We ran r²SCAN on ordered Zr0.5Ti0.5VN2 (space group #10) ((001)-plane biaxial strain: +2.4%, cell clamped out of plane) (remark: doubtful) and found that its density of states within about 0.2 eV of the Fermi level is 0.570 states/eV per atom, its energy relative to the unstrained cell is 22.17 meV/atom and its mean in-plane stress, positive in tension is 14.80 GPa. We ran PBEsol on ordered LiTa0.5Nb0.5O3 (space group #148) (under uniaxial strain of +1% in the [11-20] direction) and found that its mean transverse strain is -0.214 %. Experiment gives ZnS (P63mc) a volume of 19.78 Å³/atom (16-layer polytype, diffraction). We ran Stillinger-Weber (force field) on zinc sulfide (space group #186) (P63mc (form 1) before relaxation) and found that its volume is 19.7 Å³/atom. We ran EAM (force field) on CuFe (space group #166) and found that its elastic constant C44 is 31.10 GPa, its Poisson's ratio (Hill average) is 0.381, its longitudinal speed of sound in a polycrystal is 4.635 km/s, its transverse speed of sound in a polycrystal is 2.032 km/s and its elastic Debye temperature is 299.7 K. We ran PBEsol on W2CSi (space group #187) and found that its density of states within about 0.2 eV of the Fermi level is 0.324 states/eV per atom, its mean Fermi velocity is 4.887 10⁵ m/s, its shear modulus (Hill average) is 178.2 GPa, its Young's modulus (Hill average) is 446.4 GPa, its elastic constant C11 is 463.2 GPa and its elastic constant C12 is 189.3 GPa. We ran MACE-MPA-0 (machine-learned potential) on LaYAl2O6 (space group P3m1) (remark: without LO-TO splitting) and found that its top optical phonon is 675 cm-1. When ordered NiGe0.5Si0.5 (space group #25) is calculated with MACE-MPA-0 (machine-learned potential) (remark: doubtful), the bulk modulus is 158 GPa. We ran MACE-MPA-0 (machine-learned potential) on defect chalcopyrite CdIn2Te4 (space group I-4) and found that its bulk modulus is 25 GPa. We ran PBEsol on ScLuO3 (space group P3m1) (remark: without LO-TO splitting) and found that its top optical phonon is 550 cm-1. Experiment gives YNbO4 (C2/c) at ambient pressure a volume of 12.36 Å³/atom (diffraction). When yttrium niobate (space group #119) (at 12 GPa) is calculated with PBEsol, the volume is 13.6 Å³/atom. We ran r2SCAN+rVV10 on Mo3VSe4Te4 (space group #8) (+1% strain along the [100] axis, no transverse cell relaxation) and found that its density of states within about 0.4 eV of the Fermi level is 0.455 states/eV per atom, its energy relative to the unstrained cell is 0.205 meV/atom and its uniaxial stress, positive in tension is 0.382 GPa. We ran PBE+U on Li2MnOF4 (space group #36) and found that its largest spin moment on one atom is 3.020 μB.